Calculated properties

Formula  Space group  Case  Method  Remark  Result  experiment
cubic TaWCo4  No. 216  NM calculation  PBEsol  -  calculated VBM–CBM gap 0.00 eV  -
Ga5P4As  I-4m2  -  PBE  -  D_calc 4.250 g/cm^3; avg. NN distance r_NN 2.398 Å; a-axis lattice constant 3.927 Å; c lattice constant 27.75 Å; average distance from the Ga site to its 4 nearest neighbors 2.404 Å  -
monoclinic ordered Ge0.125Si0.875  No. 6  -  PBE  -  G_Hill 60.02 GPa; isotropic Young's modulus in the Voigt–Reuss–Hill (VRH) scheme 145.8 GPa  -
α-manganese sulfide  -  -  revPBE  not the ground state  cell volume per atom 17.6 Å³ per atom  volume = 17.82 Å³/atom (diffraction)
hexagonal LaCl3  P63/m  -2.4% biaxial strain in the (0001) plane, other dimensions held  PBEsol  -  softest optical mode frequency at q = 0 (negative if unstable) 87.51 1/cm; relative permittivity ε_r (electronic contribution, averaged over directions) 4.068; directionally averaged long-wavelength refractive index 2.017; signed birefringence (n_ε − n_ω) 0.084  unstrained LaCl3 (hexagonal, P63/m): electronic permittivity = 3.71 (single crystal, in the basal plane, IR reststrahlen reflection fit), refractive index = 1.9
tetragonal ordered HfGe0.5Si0.5O4  No. 82  -  PBE  -  calculated VBM–CBM gap 4.69 eV  -
rhombohedral TaWMoP3  No. 146  -  SevenNet-0 (machine-learned potential)  -  G_Hill 64.75 GPa; isotropic Young's modulus in the Voigt–Reuss–Hill (VRH) scheme 176.6 GPa; elastic stiffness coefficient c11 254.7 GPa; elastic stiffness coefficient c12 158.3 GPa; elastic stiffness coefficient c13 208.1 GPa; elastic stiffness coefficient c33 368.5 GPa  -
trigonal VSn2S6  No. 164  -2% isotropic strain within the (0001) plane  PBE+D3(BJ)  -  out-of-plane strain normal to (0001) 1.727 %  -